- Ga1 In1 S3 (Cm, no. 8), (0 1 0) slab, 5.8 Å thick film: HSE06@PBE theoretical band gap 2.97 eV [experiment: bulk Ga1 In1 S3 (P61): band gap = 2.73 eV (imaging spectroscopic ellipsometry)]
- Sb1 Sc1 Se1 Te2 (R3m, no. 160), freestanding sheet, N = 2 layers: LDA (VWN) theoretical band gap 0.00 eV
- cubic CdTe: HSE06 theoretical band gap 1.41 eV [experiment: band gap = 1.51 eV (single crystal, 300 K, optical absorption)]
- Nb3VC2 (P3m1): PBEsol theoretical band gap 0.00 eV